DFT results

At the PET-MAD-S 1.6 (machine-learned potential) level, TiSiC2 in P3m1 shows an elastic constant C44 of 60.88 GPa, a polycrystalline Poisson's ratio ν (Hill average) of 0.285, an isotropic aggregate VP of 9.242 km/s, a transverse sound velocity vt of the polycrystalline aggregate of 5.067 km/s and a θD from elastic constants of 740.8 K.

At the HSE06 level, ZrHfPb2O6 in P4/mmm shows a theoretical smallest valence-to-conduction band gap at the same k-point of 3.490 eV.

According to PET-OMat-S (machine-learned potential), Sn3Si5C4 in P3m1 has a frequency of the lowest Γ-point optical mode (negative values denote imaginary frequencies) of 14.47 cm^-1.

At the PBEsol level, niobium phosphide (NbP) in Pnma ((100) biaxial strain, ε = +1.2%) shows a first-shell Nb bond distance (max.) of 2.687 Å and a relative change in the (100) interplanar spacing of -1.133 %.

According to PBE, AlInCdO4 in Imma ((001) biaxial strain, ε = +4.5%) has a first-shell O bond distance (max.) of 2.277 Å and a relative change in the (001) interplanar spacing of -5.301 %.

According to MACE-MPA-0+D3(BJ) (machine-learned potential), Al4TeSe2S in P31m has a G_Hill of 16.17 GPa, an E_VRH of 41.24 GPa, a highest phonon frequency at q = 0 for the cell used in the calculation of 420.7 cm^-1 and an energy relative to the ordered P3m1 structure of -27.04 meV per atom.

At the PBE+U level, CoMnSi2O6 in C2/c shows an average volume per atom of 11.9 Å³/atom.

According to PBEsol, Zn6SeS2Te3 in P31m ((0001) biaxial strain, ε = +0.8%) has an average volume per atom of 24.2 Å³/atom.

According to LDA, aluminum tantalate (AlTaO4) in I41/a (remark: doubtful: it includes the strain energy of another functional's geometry) has a structural energy difference relative to the P-4m2 form of -151.4 meV per atom.

According to PBE, Al4P2AsSb in Amm2 (remark: without LO-TO splitting) has a highest Γ-point phonon frequency of 401 cm^-1.

According to rev-vdW-DF2, GeBr4 in P21/c has a conduction-band effective mass of 0.80 m₀.

At the LDA+U level, a sheet of NiH2O2 shows a conduction-band effective mass of 0.67 m₀.

According to r2SCAN+D3(BJ), HfSSe in P-3m1 has a theoretical smallest valence-to-conduction band gap at the same k-point of 1.359 eV.

According to PBE, PtMnP in F-43m has a magnetic moment of 1.33 μ_B/atom.

At the PBEsol level, CdSnSb2 in R3m (-0.75% uniaxial strain along [1-100]) shows a near-Fermi-level density of states (DOS, window half-width ≈ 0.2 eV) of 0.216 states/eV per atom, an average electron speed at the Fermi level of 4.682 10⁵ m/s, a ΔE vs. the undeformed cell of 0.204 meV per atom and a uniaxial stress (tension positive) of -0.259 GPa.

At the PET-MAD-S 1.6 (machine-learned potential) level, Mo2Zr2C3Si in P63mc (remark: without LO-TO splitting) shows a highest Γ-point phonon frequency of 594 cm^-1.

According to BLYP, ZnMg2O3 in P-3m1 ((0001) biaxial strain, ε = -1%) has a theoretical band gap of 2.28 eV.

In the lab, unstrained HfO2 (monoclinic, P21/c) shows a smallest direct gap of 5.61 eV (powder, 300 K, diffuse reflectance). According to PBE0@PBE, t-hafnium oxide ([001] axis strained by +2%, remaining dimensions unchanged) has a theoretical smallest valence-to-conduction band gap at the same k-point of 7.276 eV.

At the PBEsol level, HfSi2CGe2 in P3m1 shows a near-Fermi-level density of states (DOS, window half-width ≈ 0.2 eV) of 0.422 states/eV per atom.

At the PBE+U level, CoTeO3F in P21/c shows an average volume per atom of 13.3 Å³/atom.

According to TPSS, VSr2InO6 in P4/mmm (remark: doubtful: it includes the strain energy of another functional's geometry) has a formation energy per atom of -2.38 eV atom⁻¹.

According to PBE, Fe2Co2PtNi3 in P4mm has a formation energy per atom of -0.10 eV atom⁻¹.

According to PBEsol, NbHf2TiO8 in Cmmm ((001) biaxial strain, ε = +0.8%) has a lattice parameter a of 6.753 Å, a lattice parameter b of 6.816 Å, a lattice parameter c of 6.183 Å, a ρ of 7.302 g cm⁻³, a mean nearest-neighbour (NN) spacing of 2.021 Å and a minimum first-shell distance around Hf of 2.046 Å.

At the AM05 level, strontium carbide (SrC2) in I4/mmm (same cell size and shape as BaC2) shows a theoretical smallest valence-to-conduction band gap at the same k-point of 2.655 eV.